First-principles data

BaMnAs₂ in I4/mmm, #139, external pressure of 1.5 GPa by DFT-PBEsol => cell length a 3.956 Å, cell length c 23.23 Å, density 6.251 g cm⁻³, mean nearest-neighbor separation 2.739 Å, average distance from the Ba site to its 8 nearest neighbors 3.289 Å
LaDyNi₄Ga₂ in P6̄m2, #187 by PET-OMat-S (machine-learned potential) => arithmetic mean of the Voigt and Reuss shear moduli 36.38 GPa, Hill-averaged Young's modulus 96.01 GPa, c11 175.8 GPa, c12 80.05 GPa, c13 49.95 GPa, c33 115.1 GPa
NiNbGe₂ in P4/nmm, #129, (100)-layered antiferromagnetic order by DFT-PBEsol => largest local magnetic moment (spin contribution) 0.000 Bohr magnetons, relative energy E_rel (FM-initialized state taken as zero) 5.03 meV per Ni atom
SnSTe in Pm, #6, Pm chemical order, 63% hetero-pairs by DFT-HSE06 (remark: doubtful: it includes the strain energy of another functional's geometry) => heat of formation -0.22 eV atom⁻¹
Sn2Te3 in P1, +0.5% biaxial strain in the (001) plane by SOGGA => calculated band-gap energy 0.21 eV
Ba₂MnS₃ in Pnma, #62, fixed Ba₂ZnS₃ cell by HISS => largest local magnetic moment (spin contribution) 4.272 Bohr magnetons; vs measured: unstrained Ba2MnS3 (orthorhombic Pnma): ordered moment = 3.38 μB (single crystal, for Mn, 4 K, single-crystal neutron diffraction)
GaAl₃BAs₅ in R3m, #160, R3m chemical order, 14% hetero-pairs by DFT-PBEsol => atomic volume 21.0 A^3/atom
Ni2C in Pnnm by v2-sregTM => density of states N(E) averaged over approximately E_F ± 0.2 eV 0.241 states/eV per atom